{"formula": "In7 Mg4 S16 Tl1", "sg": "P2/m, monoclinic", "xc": "DFT-r2SCAN", "E_form [eV atom⁻¹]": -1.0}
{"formula": "Li2 O6 Te1 Ti1", "sg": "Pnn2, orthorhombic", "xc": "DD-r²SCANH with spin-orbit coupling", "calculated VBM–CBM gap [eV]": 5.2, "experimental value": "band gap = 3.67 eV"}
{"formula": "K2O", "sg": "R-3m", "xc": "HSE06+D3", "calculated VBM–CBM gap [eV]": 1.8}
{"formula": "As1 O3 Tl3", "sg": "R3m, rhombohedral", "xc": "DFT-HSE06", "calculated VBM–CBM gap [eV]": 1.8}
{"formula": "O7 Sn3 Zn1", "sg": "P-1, triclinic", "xc": "HSEsol", "E_form [eV atom⁻¹]": -1.7}
{"formula": "In26 Mo1 P27(110) slab", "sg": "F-43m, cubic", "xc": "r²SCAN+rVV10", "surface energy γ [J/m2]": 0.8}
{"formula": "Ca1 Co1 Ni1 Si2(103) slab", "sg": "I-4m2, tetragonal", "xc": "DFT-r2SCAN", "surface energy γ [J/m2]": 1.4}
{"formula": "Y6SnS4", "sg": "Cmcm", "xc": "DFT-r2SCAN", "surface energy for the energetically favored orientation and termination [J/m2]": 0.78, "Φ (lowest-energy face, lowest-energy termination) [eV]": 2.95}
{"formula": "F6 In2 Li1 Rb1", "sg": "R3m, rhombohedral", "xc": "r²SCAN+rVV10", "volumetric mass density [g/cm³]": 5.03, "energy above the convex hull of competing phases [meV per atom]": 44, "atomization energy per atom [eV atom⁻¹]": 4.08}
{"formula": "B2 Cd1 Ir5 Mg1 Ni1(100) slab", "sg": "P2/m, monoclinic", "xc": "PET-MAD, on structures that it relaxed and DFT didn't", "remark": "on the NiIr2 side of (100), O next to Ni, H to Ir", "dissociation barrier of adsorbed H2O (MLIP, on MLIP-relaxed structures) [eV]": 0.66, "MLIP transition-state energy for H2O dissociation on MLIP-relaxed structures [eV]": -0.24}
{"formula": "In1 Se2", "sg": "C2/m, monoclinic", "xc": "r²SCAN+rVV10", "volumetric mass density [g/cm³]": 5.78, "energy above the convex hull of competing phases [meV per atom]": 49, "atomization energy per atom [eV atom⁻¹]": 3.20}
{"formula": "Ga1 Li1 O13 Sn2 Ta2 Zr1", "sg": "C2221, orthorhombic", "xc": "DFT-r2SCAN", "self-trapped hole level depth [eV]": 1.80, "hole self-trapping energy [eV]": 0.53}
{"formula": "Ni7OsO8", "sg": "Fmm2", "xc": "r²SCAN+U", "volumetric mass density [g/cm³]": 8.02, "total DOS at the Fermi energy [per eV per atom]": 0.154}
{"formula": "Ca1 Li1 O4 P1(100) slab", "sg": "I-4, tetragonal", "xc": "DFT-r2SCAN", "surface energy γ [J/m2]": 0.7}
{"formula": "B2 Fe8 Sb1", "sg": "P422, tetragonal", "xc": "DFT-r2SCAN", "remark": "with most of the surface rearranged", "average surface energy of the equilibrium crystal shape [J/m2]": 1.60, "Wulff area ratio A_{hkl}/A_total for the dominant form [%]": 39, "equilibrium crystal shape (ECS) flatness": 1, "particle elongation (Gibbs–Wulff construction)": 1.08, "sphericity Ψ of the equilibrium particle shape": 0.96, "formation energy ΔEf for a 5 nm crystallite [eV atom⁻¹]": 0.190}
{"formula": "Ca3 N6 Si2 Sr2", "sg": "C2/c, monoclinic", "xc": "DFT-r2SCAN", "shear modulus [GPa]": 54, "modulus of elasticity in tension [GPa]": 137}
{"formula": "WSi", "sg": "P213", "case": "(100) surface", "xc": "DFT-r2SCAN", "workfunction [eV]": 4.3}
{"formula": "LaCuSb2", "sg": "I4/mmm", "case": "(107) surface", "xc": "DFT-r2SCAN", "surface energy γ [J/m2]": 0.8}
{"formula": "Al1 O3 Sc1", "sg": "R-3, rhombohedral", "xc": "a fit to the RPA's screening (on r²SCAN's bands)", "inverse screening length [Å⁻¹]": 1.48}
{"formula": "C8 Hf4 In1 Nb6 Sn4(001) slab", "sg": "P2/m, monoclinic", "xc": "DFT-r2SCAN", "workfunction [eV]": 4.4}
{"formula": "As3 Se1 Y4", "sg": "Pm-3m, cubic", "xc": "DFT-r2SCAN", "net magnetization [μ_B/atom]": 0.0}
{"formula": "P32 Pb1 Si7 Sn8 Zn16", "sg": "P-4, tetragonal", "xc": "r²SCANh", "E_form [eV atom⁻¹]": -0.3}
{"formula": "delafossite CuTaN2", "sg": "R-3m", "xc": "DFT-r2SCAN", "E_form [eV atom⁻¹]": -0.7}
{"formula": "Ca1 O4 Sb2", "sg": "P21/m, monoclinic", "xc": "DFT-r2SCAN", "V/N [A^3/atom]": 17}
{"formula": "Mg1 Mn1 O4 Zn1", "sg": "P4122, tetragonal", "xc": "r²SCAN+U", "V/N [A^3/atom]": 10}
{"formula": "C1 O1 Y2(100) slab", "sg": "I41/amd, tetragonal", "xc": "DFT-r2SCAN", "workfunction [eV]": 2.7}
{"formula": "Be5 Pt2 Rh4", "sg": "I4mm, tetragonal", "xc": "DFT (LDA)", "volumetric mass density [g/cm³]": 11.94, "total DOS at the Fermi energy [per eV per atom]": 0.56}
{"formula": "Ca1 Mg1 Na4 Pd4", "sg": "Cmmm, orthorhombic", "xc": "DFT-r2SCAN", "V/N [A^3/atom]": 22}
{"formula": "Mg3Ga2Te4O18", "sg": "P321", "case": "(01-11) surface", "xc": "DFT-r2SCAN", "remark": "may be polar", "surface energy γ [J/m2]": 1.3}
{"formula": "Be2 Te3 Zn1", "sg": "Cc, monoclinic", "xc": "DFT-r2SCAN", "shear modulus [GPa]": 36, "modulus of elasticity in tension [GPa]": 88}
{"formula": "Co1 Mn1 Ru1 Sn1", "sg": "F-43m, cubic", "xc": "DFT-r2SCAN", "bulk modulus B0 [GPa]": 167}
{"formula": "Bi1 S6 Sc2 Y1", "sg": "R3, rhombohedral", "xc": "DFT-r2SCAN", "bulk modulus B0 [GPa]": 75}